[PET-MAD-S 1.6 (machine-learned potential)] V3Bi2 (R-3m): volume per atom = 19.4 Å³ per atom
[MACE-MPA-0+D3(BJ) (machine-learned potential)] ordered Hf0.75Zr0.25PI (P3m1): volume per atom = 28.1 Å³ per atom
[DFT-PBE] MgSnZn8O10 (P-4): volume per atom = 13.1 Å³ per atom
[MACE-MPA-0 (machine-learned potential)] LaLuO3 (lanthanum lutetium oxide) (P2_1/m): volume per atom = 14.6 Å³ per atom
[DFT-PBEsol] A-type scandium sesquioxide: volume per atom = 10.8 Å³ per atom; vs experimental value: Sc2O3 (Ia-3): volume 11.80 Å³/atom (diffraction)
[DFT-PBE] Mg2Sn2As3 (R3m): volume per atom = 24.0 Å³ per atom
[MACE-MPA-0 (machine-learned potential)] m-hafnium(IV) oxide: volume per atom = 11.8 Å³ per atom; vs experimental value: volume 11.53 Å³/atom (diffraction)
[DFT-r2SCAN] CdAs2 (cadmium diarsenide) (I4_122): volume per atom = 25.5 Å³ per atom